Calculated properties

* SrGa2Te4 [I422, tetragonal]: r²SCAN+rVV10 magnetization M 0.0 μ_B/atom
* Zr2TiPb [Fm-3m, cubic]: PBE site magnetic moment (max.) 1.25 μB, saturation magnetic polarisation Js 0.25 T, spin polarization ratio at the Fermi energy (absolute value) 22 %, energy of the lowest non-ferromagnetic order relative to the ferromagnetic state 90.8 meV per magnetic atom
* NaCu2O2 [Pnma, orthorhombic]: r2SCAN theoretical density 5.12 g/cm3, ΔE vs. competing phases -30 meV per atom, atomisation energy per atom 3.91 eV atom⁻¹
* SrCoRh2O6 [P312]: r²SCAN+U theoretical density 5.56 g/cm3, ΔE vs. competing phases 36 meV per atom, N(EF) 0.26 per eV per atom
* Zr2BAs [R-3m]: r2SCAN magnetization M 0.0 μ_B/atom
* Ti3Cu4 [I4/mmm]: PBE theoretical density 6.71 g/cm3, ΔE vs. competing phases -2 meV per atom, atomisation energy per atom 4.42 eV atom⁻¹, N(EF) 0.46 per eV per atom
* CaMnNi2P2 [P-3m1]: r2SCAN magnetization M 0.7 μ_B/atom
* CrSBr [Pmmn, orthorhombic]: PBE magnetization M 1.0 μ_B/atom [lab value: saturation moment per atom 0.9167 μB (orthorhombic layered van der Waals, single crystal, in a saturating field, magnetization)]
* CdZnBe2Te4 [I-42m, tetragonal]: HSE06 theoretical minimum direct energy gap 2.81 eV
* Hg3SeS2 [C2, monoclinic]: HSE06 theoretical VBM–CBM gap 1.9 eV
* Li2ZnGe3 [P3m1, trigonal]: r2SCAN volume per atom 17 Å^3/atom
* Cs2MnBrCl4 [P4/mmm, tetragonal]: r²SCAN+U+rVV10 volume per atom 34 Å^3/atom
* KBe2H5 [C2]: r2SCAN formation enthalpy -0.2 eV atom⁻¹
* zinc-blende BePo: r²SCAN+rVV10 theoretical density 7.24 g/cm3, ΔE vs. competing phases -105 meV per atom, atomisation energy per atom 3.28 eV atom⁻¹ [lab value: density 7.3 g/cm³ (sphalerite)]
* CrB-type YSi: derived from the RPA on formation and cohesion (on PBEsol's orbitals) gravimetric heat of formation (RPA, exothermic positive) 1.469 kJ/g
* K2AgCrCl6 [P-3m1, trigonal]: r²SCAN+U formation enthalpy -1.6 eV atom⁻¹
* Li9Sr2Ga8 [R-3m, rhombohedral]: r2SCAN magnetization M 0.0 μ_B/atom
* SrHF [P4/nmm, tetragonal]: r2SCAN volume per atom 16 Å^3/atom
* HfSiTe [P4/nmm, tetragonal]: HSE06+D3 formation enthalpy -0.9 eV atom⁻¹
* NbSeIBr2 [P2/c, monoclinic]: r2SCAN theoretical VBM–CBM gap 1.0 eV
* CdFeF4 [C2/c, monoclinic]: r²SCAN+U ΔE vs. competing phases 29 meV per atom
* RbCr2Cl5 [Cmmm, orthorhombic]: r²SCAN+U+rVV10 theoretical density 2.99 g/cm3, ΔE vs. competing phases 24 meV per atom
* LiCdPS4 [I-4, tetragonal]: r²SCAN+rVV10 theoretical density 2.87 g/cm3, atomisation energy per atom 3.43 eV atom⁻¹
* Cr3O5 [P-1, triclinic]: r²SCAN+U theoretical density 4.92 g/cm3
* Cs2BeSn4 [F-43m, cubic]: r2SCAN magnetization M 0.0 μ_B/atom
* Sc3CoNi2Sb3 [Imm2, orthorhombic]: r2SCAN theoretical density 6.68 g/cm3, atomisation energy per atom 4.62 eV atom⁻¹, N(EF) 0.55 per eV per atom
* CrGe [C2/m, monoclinic]: r2SCAN ΔE vs. competing phases 15 meV per atom, N(EF) 0.45 per eV per atom
* MgGe(BO3)2 [P-31c, trigonal]: r2SCAN theoretical density 4.06 g/cm3, ΔE vs. competing phases 19 meV per atom, atomisation energy per atom 5.96 eV atom⁻¹
* Mn2TiS6 [P-3m1]: r²SCAN+rVV10 (remark: the magnetic order is undecided) magnetization M 0.7 μ_B/atom
* perovskite RbVF3: r²SCAN+U theoretical density 4.37 g/cm3, ΔE vs. competing phases -25 meV per atom
* SrCuScTe3 [Cmcm]: r²SCAN+rVV10 volume per atom 28 Å^3/atom
* RbBe2PS [I4mm, tetragonal]: r2SCAN volume per atom 19 Å^3/atom